When CdPbSeTe (Amm2, No. 38) (external pressure of 4 GPa) is calculated with r²SCAN, the calculated VBM–CBM gap is 0.00 eV.
We ran PBE on GaAl4As5 (R3m) (+3.6% biaxial strain in the (0001) plane) and found that its calculated VBM–CBM gap is 0.48 eV.
We ran B3LYP on Bi6TeSe5 (P3m1) and found that its calculated VBM–CBM gap is 0.47 eV.
When Al₂BaO₆Ti (R32, No. 155) is calculated with PBE, the calculated VBM–CBM gap is 1.58 eV.
We ran PBE0@PBE on MgO₃Zn₂ (Imm2, No. 44) and found that its calculated VBM–CBM gap is 3.98 eV. When MgO3Zn2 (alloy, P63mc) is measured, the band gap is 3.99 eV (film, optical transmission).
When ClFPb (P6₃/mmc, No. 194) is calculated with HSE06, the calculated VBM–CBM gap is 4.55 eV. Experimentally, ClFPb (P4/nmm) has a band gap of 5.2 eV (single crystal, reflection spectroscopy).
We ran r²SCAN on ZrSiO4 (P21/c) and found that its calculated VBM–CBM gap is 3.11 eV. When ZrSiO4 (body-centred tetragonal, I41/amd) is measured, the band gap is 6.5 eV (approximate experimental value).
We ran HSE06 on CuKS₄Y₂ (Cmcm, No. 63) and found that its calculated VBM–CBM gap is 1.87 eV.